DFT results

We ran HSE06 hybrid DFT on Mg5SSeTe3 in R3m (+2.4% axial strain in the [1-100] direction) and found that its atomic volume is 30.0 Å³ per atom. We ran PET-OMat-S (machine-learned potential) on Zr4GaB in P4/mcc (at 10 GPa) and found that its atomic volume is 17.1 Å³ per atom. We ran MACE-MPA-0 (machine-learned potential) on Ba2SnAsBi in Cmc21 and found that its atomic volume is 38.1 Å³ per atom. We ran DFT (PBEsol) on Mn2CuPb in F-43m and found that its atomic volume is 15.3 Å³ per atom. When FeRhNi4 in Amm2 (-1% biaxial strain parallel to (001)) is calculated with DFT (PBEsol), the atomic volume is 11.0 Å³ per atom. We ran DFT (PBEsol) on wurtzite-stannite MgCu2SiSe4 (+1% axial strain in the [010] direction) and found that its atomic volume is 21.7 Å³ per atom. Measurements on unstrained MgCu2SiSe4 (Pmn21) find a volume of 21.98 Å³/atom (293 K, diffraction). We ran PET-OMat-S (machine-learned potential) on Y4Ir3Au in P4/mmm and found that its atomic volume is 20.9 Å³ per atom. When CdHg3Zn4S8 in P3m1 is calculated with DFT-LDA, the atomic volume is 21.5 Å³ per atom. When GdCoIn5 in P4/mmm is calculated with r2SCAN meta-GGA, the atomic volume is 22.2 Å³ per atom. We ran r2SCAN meta-GGA on tetragonal rutile VO2 and found that its atomic volume is 9.8 Å³ per atom. In the lab, it shows a volume of 9.77 Å³/atom (diffraction). We ran r2SCAN meta-GGA on SrScS2 in R-3m and found that its atomic volume is 21.8 Å³ per atom. When Hf5C4As in Immm is calculated with r2SCAN meta-GGA, the atomic volume is 13.9 Å³ per atom. When Pb3CdSnTe5 in R-3m (R3m order with 14% unlike pairs) is calculated with DFT (PBEsol), the atomic volume is 31.6 Å³ per atom. We ran DFT (PBEsol) on cubic PdSe2 and found that its atomic volume is 19.4 Å³ per atom. In experiments on PdSe2 (Pbca), the volume is 21.20 Å³/atom (diffraction). We ran r2SCAN-L on WMoAuAl5 in Pmm2 and found that its atomic volume is 15.1 Å³ per atom. We ran r2SCAN meta-GGA on Pb3SeTe2 in I4/mmm (at 3 GPa) and found that its atomic volume is 31.2 Å³ per atom. We ran r2SCAN meta-GGA on TaZr3SnO10 in R3m and found that its atomic volume is 11.2 Å³ per atom. We ran SevenNet-0 (machine-learned potential) on Ti2V3Fe in R-3m and found that its atomic volume is 14.4 Å³ per atom. When AsSI in P-1 is calculated with rVV10, the atomic volume is 29.7 Å³ per atom. When Fe6TlSn in P4/mmm is calculated with DFT (PBEsol), the atomic volume is 13.3 Å³ per atom. We ran r2SCAN meta-GGA on Sc2Pd6B in Fm-3m and found that its atomic volume is 15.0 Å³ per atom. We ran r2SCAN meta-GGA on Au2AlFeO4 in R-3m and found that its atomic volume is 11.7 Å³ per atom. When HfMo3Se2Te6 in P3m1 (+2.4% axial strain in the [0001] direction) is calculated with r2SCAN+rVV10, the atomic volume is 26.1 Å³ per atom. We ran SOGGA on ZrAu2Al in P63/mmc and found that its atomic volume is 18.0 Å³ per atom.